In the lab, Xe (P63/mmc) shows a = 4.34 Å (film, 26 K). In the lab, Xe (fcc, Fm-3m) shows a density of 3.77 g/cm³.
Task: estimate the HSE06+D3 result for xenon (P63/mmc).
Answer: density ρ 3.035 g/cm3, mean NN distance 4.662 angstrom, length of lattice vector a 4.662 angstrom, unit-cell parameter c 7.633 angstrom and minimum Xe–neighbor distance d_min 4.662 angstrom

Experimentally, NiTiO3 (R-3) has a density of 5.097 g/cm³ and a = 5.03, c = 13.79 Å.
Task: estimate the DFT (PBEsol) result for ilmenite NiTiO3 (R-3).
Answer: density ρ 5.240 g/cm3, mean NN distance 1.900 angstrom, length of lattice vector a 4.999 angstrom, unit-cell parameter c 13.58 angstrom and mean distance between the nickel site and the 4 closest atoms 2.022 angstrom

Q: What does DFT (PBEsol) give for Sr2ZrSnO6 (Pmm2)?
A: The density ρ is 5.824 g/cm3, the mean NN distance is 2.203 angstrom, the length of lattice vector a is 4.113 angstrom, the length of lattice vector b is 5.775 angstrom, the unit-cell parameter c is 5.776 angstrom and the mean distance between the Sr site and its first-shell neighbors is 2.872 angstrom.

Task: estimate the DFT (PBEsol) result for Ba2YLuAu2Te6 (C2/m).
Answer: density ρ 7.755 g/cm3, mean NN distance 2.912 angstrom, length of lattice vector a 14.73 angstrom, length of lattice vector b 4.394 angstrom, unit-cell parameter c 11.23 angstrom and conventional unit cell angle β 90.87 °

Task: estimate the HSE06 hybrid DFT result for CaNiCl6 (R-3).
Answer: density ρ 2.739 g/cm3, mean NN distance 2.290 angstrom, length of lattice vector a 6.189 angstrom, unit-cell parameter c 17.07 angstrom and mean distance between the Cl site and its first-shell neighbors 2.216 angstrom

Task: estimate the r2SCAN meta-GGA result for Be4CdSe2Te3 (R3m).
Answer: density ρ 5.040 g/cm3, mean NN distance 2.364 angstrom, length of lattice vector a 3.993 angstrom, unit-cell parameter c 49.33 angstrom and mean distance between the beryllium site and the 4 closest atoms 2.410 angstrom

Task: estimate the DFT (PBEsol) result for KDyTe2 (R-3m).
Answer: density ρ 5.510 g/cm3, mean NN distance 3.173 angstrom, length of lattice vector a 4.418 angstrom, unit-cell parameter c 24.43 angstrom and mean distance between the dysprosium site and the 6 closest atoms 3.072 angstrom

Task: estimate the DFT (PBEsol) result for NiCu4Al2 (I4mm).
Answer: density ρ 7.112 g/cm3, mean NN distance 2.477 angstrom, length of lattice vector a 3.049 angstrom, unit-cell parameter c 18.42 angstrom and mean distance between the nickel site and the 12 closest atoms 2.585 angstrom

Q: What does r2SCAN meta-GGA give for Mg2Sc3AlO8 (R-3m)?
A: The density ρ is 3.534 g/cm3, the mean NN distance is 1.988 angstrom, the length of lattice vector a is 6.126 angstrom, the unit-cell parameter c is 14.68 angstrom and the mean distance between the magnesium site and the 4 closest atoms is 2.013 angstrom.

Task: estimate the r2SCAN meta-GGA result for full-Heusler FeCo2Ga (+1.6% equibiaxial strain in (001)).
Answer: density ρ 8.751 g/cm3, mean NN distance 2.467 angstrom, shortest Fe–neighbor distance in the first coordination shell 2.467 angstrom, longest Fe–neighbour distance in the first coordination sphere 2.467 angstrom and lattice strain Δd/d0 of the (001) planes -1.729 %

As measured, unstrained Ti3Sn (P63/mmc) has a density of 6 g/cm³.
Q: What does r2SCAN meta-GGA give for Ti3Sn (Pm-3m) (+0.8% biaxial strain in the (001) plane)?
A: The density ρ is 6.052 g/cm3, the mean NN distance is 2.932 angstrom, the shortest Ti–neighbor distance in the first coordination shell is 2.932 angstrom, the longest Ti–neighbour distance in the first coordination sphere is 2.961 angstrom and the lattice strain Δd/d0 of the (001) planes is -1.205 %.

Q: What does r2SCAN meta-GGA give for TiNbPt10 (C2/m)?
A: The density ρ is 18.80 g/cm3, the mean NN distance is 2.728 angstrom, the length of lattice vector a is 7.827 angstrom, the length of lattice vector b is 7.995 angstrom, the unit-cell parameter c is 6.221 angstrom and the conventional unit cell angle β is 108.3 °.

Task: estimate the r2SCAN meta-GGA result for Sr4PdCuZn2 (P-62m).
Answer: density ρ 4.082 g/cm3, mean NN distance 2.879 angstrom, length of lattice vector a 7.574 angstrom and unit-cell parameter c 16.00 angstrom

Task: estimate the DFT (PBEsol) result for L12 Cu3Al.
Answer: density ρ 7.563 g/cm3, mean NN distance 2.566 angstrom, length of lattice vector a 3.629 angstrom and mean distance between the copper site and the 12 closest atoms 2.566 angstrom

Q: What does r2SCAN meta-GGA give for La2Zn3In5 (C2)?
A: The density ρ is 7.182 g/cm3, the mean NN distance is 2.818 angstrom, the length of lattice vector a is 11.23 angstrom, the length of lattice vector b is 6.570 angstrom, the unit-cell parameter c is 6.573 angstrom and the conventional unit cell angle β is 92.50 °.

Task: estimate the r²SCAN+rVV10 result for ZrSnTe4 (Imm2).
Answer: density ρ 6.550 g/cm3, mean NN distance 2.927 angstrom, length of lattice vector a 4.036 angstrom, length of lattice vector b 6.035 angstrom, unit-cell parameter c 15.00 angstrom and mean distance between the Te site and its first-shell neighbors 3.021 angstrom

Q: What does r2SCAN meta-GGA give for Ta5VAg2 (P-4m2)?
A: The density ρ is 14.04 g/cm3, the mean NN distance is 2.649 angstrom, the length of lattice vector a is 5.193 angstrom, the unit-cell parameter c is 5.140 angstrom and the mean distance between the silver site and the 12 closest atoms is 2.893 angstrom.

Q: What does HSE06+D3 give for C4H7N3Te2 (P21/c)?
A: The density ρ is 2.704 g/cm3, the mean NN distance is 1.267 angstrom, the length of lattice vector a is 6.365 angstrom, the length of lattice vector b is 9.123 angstrom, the unit-cell parameter c is 14.91 angstrom and the conventional unit cell angle β is 90.83 °.

Task: estimate the r2SCAN meta-GGA result for SnAu2InBi (P3m1).
Answer: density ρ 9.859 g/cm3, mean NN distance 2.767 angstrom, length of lattice vector a 4.613 angstrom, unit-cell parameter c 15.29 angstrom and mean distance between the Sn site and its first-shell neighbors 3.303 angstrom

Task: estimate the r2SCAN meta-GGA result for Ti5Al6 (Cmmm).
Answer: density ρ 3.731 g/cm3, mean NN distance 2.631 angstrom, length of lattice vector a 4.218 angstrom, length of lattice vector b 28.41 angstrom, unit-cell parameter c 2.980 angstrom and mean distance between the Al site and its first-shell neighbors 2.542 angstrom

Task: estimate the r2SCAN meta-GGA result for Ba2HfSTe2Se (Immm).
Answer: density ρ 5.964 g/cm3, mean NN distance 2.897 angstrom, length of lattice vector a 4.980 angstrom, length of lattice vector b 5.210 angstrom, unit-cell parameter c 17.59 angstrom and mean distance between the hafnium site and the 6 closest atoms 2.672 angstrom

Q: What does r2SCAN meta-GGA give for Hf7Ru (I4/mmm)?
A: The density ρ is 13.65 g/cm3, the mean NN distance is 2.920 angstrom, the length of lattice vector a is 4.837 angstrom, the unit-cell parameter c is 14.04 angstrom and the mean distance between the Hf site and its first-shell neighbors is 3.085 angstrom.

Q: What does r2SCAN meta-GGA give for Ba2RuCdN (P4/mmm)?
A: The density ρ is 6.396 g/cm3, the mean NN distance is 2.630 angstrom, the length of lattice vector a is 5.841 angstrom, the unit-cell parameter c is 3.820 angstrom and the mean distance between the cadmium site and the 22 closest atoms is 4.022 angstrom.

Task: estimate the r2SCAN meta-GGA result for Ru2CoPt4Ag (P4/mmm).
Answer: density ρ 16.12 g/cm3, mean NN distance 2.708 angstrom, length of lattice vector a 3.898 angstrom, unit-cell parameter c 7.789 angstrom and mean distance between the silver site and the 12 closest atoms 2.798 angstrom

Q: What does r2SCAN meta-GGA give for MgWSe4 (P2/c)?
A: The density ρ is 6.123 g/cm3, the mean NN distance is 2.459 angstrom, the length of lattice vector a is 5.928 angstrom, the length of lattice vector b is 7.591 angstrom, the unit-cell parameter c is 6.317 angstrom and the conventional unit cell angle β is 90.64 °.

Task: estimate the r2SCAN meta-GGA result for HgScAu (P63/mmc).
Answer: density ρ 12.36 g/cm3, mean NN distance 2.840 angstrom, length of lattice vector a 4.823 angstrom, unit-cell parameter c 5.899 angstrom and minimum Au–neighbor distance d_min 2.785 angstrom

Task: estimate the DFT (PBEsol) result for La2MoO6 (Ccce).
Answer: density ρ 5.930 g/cm3, mean NN distance 2.035 angstrom, length of lattice vector a 5.743 angstrom, length of lattice vector b 15.93 angstrom, unit-cell parameter c 5.750 angstrom and mean distance between the lanthanum site and the 6 closest atoms 2.478 angstrom

Task: estimate the r2SCAN meta-GGA result for Ra4SrTe5 (R-3m).
Answer: density ρ 5.910 g/cm3, mean NN distance 3.561 angstrom, length of lattice vector a 5.055 angstrom, unit-cell parameter c 62.07 angstrom and mean distance between the radium site and the 6 closest atoms 3.614 angstrom

Q: What does r2SCAN meta-GGA give for Rh3Ir5 (I-4m2) (remark: doubtful)?
A: The density ρ is 18.71 g/cm3.

Q: What does r2SCAN meta-GGA give for ThCu2As2 (P-3m1)?
A: The density ρ is 8.528 g/cm3, the mean NN distance is 2.570 angstrom, the length of lattice vector a is 4.152 angstrom, the unit-cell parameter c is 6.639 angstrom and the mean distance between the arsenic site and the 4 closest atoms is 2.478 angstrom.

Task: estimate the DFT (PBEsol) result for CaLaRh4Ge4 (P4/mmm).
Answer: density ρ 8.187 g/cm3, mean NN distance 2.591 angstrom, length of lattice vector a 4.138 angstrom, unit-cell parameter c 10.44 angstrom and mean distance between the rhodium site and the 4 closest atoms 2.440 angstrom

Q: What does r2SCAN meta-GGA give for Ag2F3 (R-3c) (initial structure: R-3)?
A: The density ρ is 6.310 g/cm3, the mean NN distance is 2.217 angstrom, the length of lattice vector a is 6.021 angstrom and the minimum Ag–neighbor distance d_min is 2.188 angstrom.